According to DFT-LDA, the point defect As$_\text{Se}$ in GeSb$_2$Se$_2$Te$_2$ [R-3m] (1 in 8) has a density of electronic states g(E) within roughly 0.4 eV on either side of the Fermi level of 0.326 states/eV per atom.
According to r²SCAN, the point defect S$_\text{F}$ in lithium fluoride (1 in 27) has a net spin magnetisation per cell of 1 μB and a maximum atom-resolved spin moment of 0.478 μB.
At the r2SCAN+rVV10 level, a sheet of Bi3SbTe6 [Pm] (2 layers) shows a cleavage energy E$_{cl}$ of 0.30 J m⁻².
At the GGA-PBE level, a (100) slab of Ni$_3$Fe [Pmmn] (4.1 Å film) shows an average nearest-neighbor distance of 2.425 Å, a z$_{max}$ − z$_{min}$ of the slab's atomic positions of 1.974 Å and a minimum atomic pair distance r$_{min}$ of 2.421 Å.
At the GGA-PBEsol level, a (110) film of PbSnTe$_2$ (about 10 Å thick ({100} on the underlying cubic axes)) shows a unit cell dimension a of 6.356 Å, a cell length b of 6.359 Å, an average nearest-neighbor distance of 3.088 Å and a height difference Δz between the highest and lowest atoms of 6.343 Å.
According to GGA-PBEsol, a (10-10) slab of In$_3$Al$_3$SbP$_2$As$_3$ [P31m] (12.4 Å film) has an E$_{vac}$ − E$_{VBM}$ of 5.11 eV.
As measured, Al2O3 (C2/m) has a band gap of 7.4 eV (θ). At the PBE+D3(BJ) level, theta-aluminum oxide shows a computed VBM–CBM gap of 4.49 eV.
According to rev-vdW-DF2, a sheet of 3R-tungsten disulfide (2 layers) (remark: doubtful) has a m$_e$* of 0.67 m_e.
When Nb (Im-3m) is measured, the volume is 17.98 Å³/atom (diffraction). At the GGA-PBE level, niobium shows a volume of 18.1 Å³/atom.
According to r²SCAN, a (11-20) slab of FeCo$_2$ [P-6m2] (7.3 Å film) (remark: doubtful: the cells may differ in a second way, such as a distortion that only some of them made, so their differences needn't come from the stated change) has a density of electronic states g(E) within roughly 0.2 eV on either side of the Fermi level of 0.682 states/eV per atom and a spin polarization ratio near the Fermi energy of -56.18 %.
According to PBE+D3, a (11-20) slab of rhombohedral cesium germanium tribromide [R3m] (4.0 Å film) has a computed lowest direct bandgap of 2.962 eV.
According to GGA-PBEsol, a neutral Zn vacancy (site 2 of 3) in Zn3InAlO6 [R3m] (33-atom cell) has a computed widest band gap in the vicinity of the Fermi level of 1.519 eV and a computed HOMO-LUMO gap of 0.000 eV.
At the r2SCAN+D3(BJ) level, a sheet of Cd$_3$Br$_4$Cl$_2$ [P-1] (1 layer) shows a computed lowest direct bandgap of 4.165 eV.
At the PET-OMAD-S (machine-learned potential) level, a (001) slab of FeB-type hafnium monosilicide (10.5 Å film) shows a surface energy of 2.33 J m⁻².
At the GGA-PBE level, the point defect Va$_\text{O}^{×}$ (site 2 of 3) in indium disilicate [C2/m] (33-atom cell) shows a mean radial shift ⟨Δr⟩ of the defect's first neighbours (negative if inward) of -0.339 Å and a maximum displacement of a host atom from its unrelaxed position of 0.340 Å.
At the PET-OMAD-S (machine-learned potential) level, CuSn$_4$AuBi$_4$ [C2] shows a volume of 26.3 Å³/atom.